Computed values

Compound; Symmetry; Case; Method; Remark; Result; experiment
BN; P-6m2, #187; at 8 GPa; GW (G0W0 from PBE); -; calculated energy gap 5.76 eV; BN (P-6m2) at ambient pressure: optical gap = 6.04 eV (deep-UV cryogenic micro-photoluminescence of the exciton)
Sb; Cmce, #64; at 2 GPa; DFT-PBE; -; density of states N(E) averaged over approximately E_F ± 0.4 eV 0.337 states/eV per atom; -
MgO; F-43m; -; DFT-PBE; -; volume per atom 12.2 Å³ per atom; MgO (Fm-3m): volume = 9.34 Å³/atom (diffraction)
ZrNb2C3; P-3m1; -; revPBE; doubtful: it includes the strain energy of another functional's geometry; formation enthalpy -0.73 eV/atom; -
MgZnBr4; P2/m; -; DFT-PBE; -; calculated energy gap 3.27 eV; -
dhcp Cu; -; +1% uniaxial strain parallel to [11-20]; DFT-PBEsol; without LO-TO splitting; top zone-centre optical mode 271 cm^-1; -
CdMn3Te4; P-3m1, #164; -; DFT-PBE; not the ground state; "unit cell dimension a 4.240 angstrom; length of lattice vector c 12.71 angstrom; density 6.610 g/cm³; average nearest-neighbour interatomic distance 2.893 angstrom; smallest first-neighbour distance of manganese 2.849 angstrom; maximum distance from Mn to its first-shell neighbors 2.966 angstrom"; -
GeNa2O3; Cmc21, #36; +1.5% (001) biaxial strain; r2SCAN+D3(BJ); -; harmonic mean of the directional hole effective masses 3.357 m0; -
BGaIn2P4; Pm, #6; -; HSE06@PBE; -; calculated energy gap 0.82 eV; -
cubic perovskite F3KZn; -; -; DFT-PBEsol; doubtful; harmonic mean of the directional hole effective masses 1.136 m0; -
CuPt-ordered InP0.5As0.5; R3m, #160; -; DFT-PBE; -; "unit cell dimension a 4.284 angstrom; length of lattice vector c 21.00 angstrom; density 5.008 g/cm³; average nearest-neighbour interatomic distance 2.602 angstrom; smallest first-neighbour distance of phosphorus 2.579 angstrom; maximum distance from P to its first-shell neighbors 2.605 angstrom"; -
HfN3NbZr; P3m1, #156; +3% uniaxial strain parallel to [0001]; DFT-PBEsol; -; volume per atom 11.3 Å³ per atom; -
ordered Sc0.5In0.25Ga0.25N; P3m1, #156; in the Sc2InAlN4 lattice; DFT-PBE; -; "average nearest-neighbour interatomic distance 2.053 angstrom; average Ga-site bond length (4 nearest neighbors) 2.033 angstrom"; -
AlInN3Y; C2/m, #12; -; DFT-PBEsol; -; "density 6.456 g/cm³; average nearest-neighbour interatomic distance 2.198 angstrom; unit cell dimension a 16.77 angstrom; lattice constant b 3.251 angstrom; length of lattice vector c 5.437 angstrom; lattice parameter β (conventional cell) 108.9 °"; -
BiK2NbO6; P4/mmm, #123; at 10 GPa; DFT-PBEsol; -; "unit cell dimension a 4.005 angstrom; length of lattice vector c 7.994 angstrom; density 6.164 g/cm³; average nearest-neighbour interatomic distance 2.138 angstrom; average Bi-site bond length (6 nearest neighbors) 2.026 angstrom"; -
NiRuSi4; R-3m, #166; -; DFT-r2SCAN; -; density of states N(E) averaged over approximately E_F ± 0.2 eV 0.326 states/eV per atom; -
CoPb2S4Zn; P4/mmm, #123; at 3 GPa; BLYP; -; net spin moment 0.18 μB/atom; -
AlCoMnSi; F-43m, #216; -; DFT-PBE; doubtful; density of states N(E) averaged over approximately E_F ± 0.2 eV 0.741 states/eV per atom; -
Cu2FeSnS4; Fmm2; +1.12% shear strain between [010] and [100]; MACE-MPA-0 (machine-learned potential); -; "strain energy E_s 0.111 meV/atom; stress in shear 0.157 GPa"; -
BaCaTi2O6; Imm2; -1% biaxial strain in the (001) plane; DFT-PBEsol; -; "strain energy E_s 2.947 meV/atom; average of the two in-plane principal stresses (tension taken as positive) -3.651 GPa"; -
Al3PAs2; P3m1; -; RPBE; without LO-TO splitting; top zone-centre optical mode 413 cm^-1; -
ordered Sn0.75Si0.25O2; R-3, #148; +3% uniaxial strain parallel to [11-20]; DFT-r2SCAN; doubtful; harmonic mean of the directional hole effective masses 2.093 m0; -
Gd4InIr; F-43m, #216; -; PBE+U; -; net spin moment 4.92 μB/atom; -
In2O5P; P-1, #2; -1% (001) biaxial strain; MACE-MPA-0+D3(BJ) (machine-learned potential); -; "strain energy E_s 1.663 meV/atom; average of the two in-plane principal stresses (tension taken as positive) -2.108 GPa"; -
ZrNi2; Fd-3m; -; DFT-PBEsol; -; density of states N(E) averaged over approximately E_F ± 0.2 eV 1.016 states/eV per atom; -
CaO3Ru; Pnma, #62; +1.6% uniaxial strain parallel to [100]; DFT-PBEsol; -; "unit cell dimension a 5.624 angstrom; lattice constant b 7.561 angstrom; length of lattice vector c 5.230 angstrom; density 5.648 g/cm³; average nearest-neighbour interatomic distance 2.039 angstrom; smallest first-neighbour distance of calcium 2.274 angstrom"; CaO3Ru (Pnma): a = 5.528, b = 7.663, c = 5.359 Å (powder, X-ray diffraction, on the paper's own axes)
Ge2HfN4; Pm, #6; -; PET-OMat-S (machine-learned potential); -; formation enthalpy -0.51 eV/atom; -
BiS3Sb; R3m, #160; -; DFT (LDA); -; calculated energy gap 0.27 eV; -
Pb3S2Te; P-3m1; -; PET-MAD-S 1.6 (machine-learned potential); -; wavenumber of the lowest-lying optical phonon at the Brillouin zone centre (negative if imaginary) 34.89 cm^-1; -
rock-salt SeSr; Fm-3m, #225; at 1 GPa; DFT-PBE; -; volume per atom 30.4 Å³ per atom; SeSr (Fm-3m) at ambient pressure: volume = 30.23 Å³/atom (diffraction)
CaSrNb2O6; P4/mmm; -; DFT-PBE; -; volume per atom 13.1 Å³ per atom; -
GaInO4Zn; R3m, #160; +2% (0001) biaxial strain; DFT-PBEsol; doubtful; harmonic mean of the directional hole effective masses 1.003 m0; -